Computed values

When Co$_{4}$Mn$_{3}$Ge (I4/mmm) is calculated with r²SCAN, the mass density is 8.55 g/cc, the energy above the lowest-energy combination of other phases is 37 meV per atom, the cohesion energy is 4.25 eV atom⁻¹ and the electronic DOS g(E$_{F}$) is 0.63 per eV per atom.
When KSmS$_{2}$(10$\bar{1}$4)/MgF$_{2}$(100) is calculated with r²SCAN+rVV10 with HSE06 band edges (remark: 4f levels left out), the valence band step from MgF$_{2}$ to KSmS$_{2}$ is 5.39 eV and the conduction band step from MgF$_{2}$ to KSmS$_{2}$ is -1.15 eV.
When P-6m2 MoC(11-20) on P-1 HfZrO4(101) [baddeleyite (-101)], fit 2 is calculated with r²SCAN+rVV10 (remark: this method failed a lab check: work of separation), the work of separation W$_{sep}$ is 2.44 J m-2.
When the V(110)/Bi(01$\bar{1}$2) interface, fit 3 is calculated with r²SCAN+rVV10, the work of separation W$_{sep}$ is 2.51 J m-2, the shortest interfacial contact distance is 2.68 Å and the ΔΦ (V relative to Bi) is 1.14 eV.
We ran r²SCAN+rVV10 on Fm-3m PtIn2(111) on P-3m1 SnSe2(0001) (remark: this method failed a lab check: work of separation) and found that its work of separation W$_{sep}$ is 0.704 J m-2.
When the junction between PbHf$_{0.75}$Ti$_{0.25}$O$_{3}$ and Ba$_{0.5}$Sr$_{0.5}$TiO$_{3}$, coherently strained to (001)-oriented PbZr$_{0.5}$Ti$_{0.5}$O$_{3}$ is calculated with a dielectric-dependent hybrid + SOC (remark: this method failed a lab check: barrier for electrons), the conduction band step from PbHf$_{0.75}$Ti$_{0.25}$O$_{3}$ to Ba$_{0.5}$Sr$_{0.5}$TiO$_{3}$ is -0.517 eV.
When MgTiO$_{3}$(0001) covered by In(101) is calculated with r²SCAN+rVV10, the metal–substrate distance is 2.50 Å.
We ran HSE on orthorhombic zinc germanium dinitride and found that its computed direct band gap is 3.25 eV and its computed band gap in the presence of spin-orbit coupling is 3.25 eV. Experiment gives it a band gap of 3.2 eV (powder, diffuse reflectance at room temperature) and a band gap of 3.4 eV (vapor-liquid-solid grown, photoluminescence).
When Pm-3m Ca3SnO(110) on Fm-3m SrF2(110), fit 2 is calculated with r²SCAN+rVV10 with HSE06 band edges, the valence band step from SrF$_{2}$ to Ca$_{3}$SnO is 8.42 eV and the conduction band step from SrF$_{2}$ to Ca$_{3}$SnO is -0.413 eV.
When Ba$_{2}$SnO$_{4}$(001)/AlAs(110) is calculated with r²SCAN+rVV10 with HSE06 band edges, the valence band step from AlAs to Ba$_{2}$SnO$_{4}$ is -2.03 eV and the conduction band step from AlAs to Ba$_{2}$SnO$_{4}$ is 0.408 eV.
We ran r²SCAN+rVV10 on the ZrMo$_{2}$(100)/Co$_{2}$Al$_{9}$(001) interface and found that its work of separation W$_{sep}$ is 4.25 J m-2, its shortest interfacial contact distance is 2.54 Å and its ΔΦ (ZrMo$_{2}$ relative to Co$_{2}$Al$_{9}$) is -0.318 eV.
When the Cu(100)/CaMg$_{2}$Sb$_{2}$(0001) interface, fit 3 is calculated with r²SCAN+rVV10, the shortest interfacial contact distance is 2.46 Å and the interface dipole barrier is 1.33 eV.